First-principles data

r2SCAN predicts that tetragonal Ti8VMo [P4/m, no. 83] ((1+1) SL) has a volume of 16.7 Å³/atom.
LDA predicts that tetragonal TaTi [P4/nmm, no. 129] ((4+4) SL) has a volume of 16.5 Å³/atom.
PET-OMat-S (machine-learned potential) predicts that Cr2Co2SiGe [P-6m2] (1 + 1 superlattice) has a volume of 11.8 Å³/atom.
EAM (force field) gives tetragonal FePtAuCu [I-4m2, no. 119] a volume of 13.4 Å³/atom.
HSE06 predicts that tetragonal Tl2Ag2SeS [P4mm, no. 99] ((1+1) SL) has a volume of 25.5 Å³/atom.
PET-OMat-S (machine-learned potential) gives tetragonal MnRu2Sb [P4/mmm, no. 123] a volume of 15.3 Å³/atom.
HSE06 predicts that orthorhombic Sr2LiCuP2 [Pmm2, no. 25] ((2+2) SL) has a volume of 21.6 Å³/atom.
PBEsol gives orthorhombic MgZrCo2Ni2 [Imm2, no. 44] ((1+1) SL) a volume of 12.9 Å³/atom.
MACE-MPA-0 (machine-learned potential) gives L21 MnCo2Si a volume of 11.0 Å³/atom. Measurements on it find a volume of 11.09 Å³/atom (diffraction).
r2SCAN predicts that tetragonal BaPbTi2O6 [P4mm, no. 99] ((1+1) SL) has a volume of 12.7 Å³/atom.
r2SCAN+D4 predicts that wurtzite AlN [P63mc] has a volume of 10.3 Å³/atom. Measurements on AlN (P63mc) find a volume of 10.43 Å³/atom (diffraction).
PBEsol gives TaMn2B [Cmcm] a volume of 10.7 Å³/atom.